Simulation summary

* rhombohedral LaFeO3, [0001] axis strained uniaxially by -1%: GGA-PBEsol (remark: doubtful) E_strained − E_unstrained 0.763 meV atom⁻¹, uniaxial stress (+ tensile, − compressive) -2.103 GPa
* Bi2O2Se [I4/mmm]: HSE computed min. direct gap 2.274 eV
* fluorite-type SrCl2, [110] axis strained uniaxially by -0.8%: HSE06+D3 min. optical phonon freq. at Γ (imag. as negative) 136.0 1/cm
* SrSnF6 [Fm-3m, cubic]: r2SCAN+SOC (remark: doubtful) directionally averaged hole effective mass (harmonic mean) 6.163 m0
* CsGeH3 [R3m, rhombohedral]: LDA atomic volume 17.0 Å³/atom
* LiZrRhPb [F-43m]: BLYP static dielectric constant ε0 37.1
* Ni3In2Sb [P6/mmm, hexagonal]: GGA-PBEsol E_f -0.19 eV atom⁻¹
* KScS2 [P-3m1, trigonal]: WC CBM effective mass 0.82 m0
* AlB3N3P [R3m, rhombohedral]: HSE average DOS within approximately ±0.2 eV of the Fermi level 0.033 states/eV per atom
* CaAuCuSi2 [I-4m2, tetragonal], keeping the CaNiCuSi2 lattice: LDA average DOS within approximately ±0.2 eV of the Fermi level 0.259 states/eV per atom
* half-Heusler TaFeSb, (111) biaxial strain, ε∥ = +2.4%, ε⊥ = 0: HSE computed electronic band gap 1.55 eV [experiment: unstrained TaFeSb (F-43m): band gap 0.53 eV (room-temperature FTIR reflectance)]
* ZrPdSn [F-43m, cubic]: HSE (remark: without LO-TO splitting) ω_max(Γ) 198 1/cm
* K2TiBr4Cl2 [I4/mmm]: HSE12s computed electronic band gap 2.78 eV
* CV2 [P-3m1]: rVV10 atomic volume 11.0 Å³/atom [experiment: CV2 (Pbcn): volume 10.99 Å³/atom (diffraction)]
* Sn2PtS4Se2 [C2/m, monoclinic]: HSE06+D3(BJ) computed min. direct gap 1.671 eV
* SrCa3Ge2O8 [Pm, monoclinic]: rigid-ion Morse (force field) VRH shear modulus G 68.47 GPa, Young's modulus E in the Hill approximation 176.8 GPa, Poisson's ratio (Hill) 0.291, longitudinal wave velocity of the polycrystalline aggregate 7.107 km/s, polycrystalline transverse sound velocity 3.859 km/s, θD from the mean sound velocity 553.6 K
* SrCuPdGa2 [I-4m2, tetragonal]: r²SCAN c-axis resistivity–mean free path product 16.57 10⁻¹⁶ Ω m²
* CaMg2Sb2 [P-3m1, trigonal], under 4 GPa pressure: PET-OMAD-S (machine-learned potential) stiffness matrix element C44 37.12 GPa, Poisson's ratio (Hill) 0.271, longitudinal wave velocity of the polycrystalline aggregate 4.774 km/s, polycrystalline transverse sound velocity 2.674 km/s, θD from the mean sound velocity 301.2 K [experiment: CaMg2Sb2 (P-3m1) at ambient pressure: longitudinal speed of sound 4.33 km/s (polycrystal), transverse speed of sound 2.716 km/s (polycrystal)]
* InGaN2 [R-3m], -0.8% biaxial strain in the (10-10) plane: GGA-PBEsol (remark: doubtful) static dielectric constant ε0 49.9
* CrPbS2 [R-3m, rhombohedral]: HSE net spin moment 0.74 μ_B/atom
* Sn3PtS6Se2 [P3m1], -1.2% uniaxial strain along [11-20]: vdW-DF-cx computed electronic band gap 0.26 eV
* MgCu4Te2Se3 [P1]: PBEsol+DMFT largest paramagnetic-state d-shell local moment at long times 0.016 μB, largest instantaneous d-shell magnetic moment 0.428 μB, ratio of the quasiparticle effective mass to the band mass 1.009
* BaLa [P-6m2, hexagonal], keeping the BaSr lattice: r²SCAN (remark: doubtful) intraband plasma frequency ωp (E ∥ c) 2.344 eV
* RaSrBr4 [R-3m, rhombohedral]: GGA-PBEsol min. optical phonon freq. at Γ (imag. as negative) 42.51 1/cm, mean clamped-ion dielectric constant 3.388, zero-frequency electronic refractive index (directional average) 1.841, signed birefringence (nε − nω) 0.000